{"compound": "tetragonal magnesium manganese(III) oxide", "method": "r2SCAN+U", "bulk modulus [GPa]": 145, "experimental value": "MgMn2O4 (tetragonal spinel, I41/amd): bulk modulus 156 GPa (high-pressure synchrotron powder XRD)"}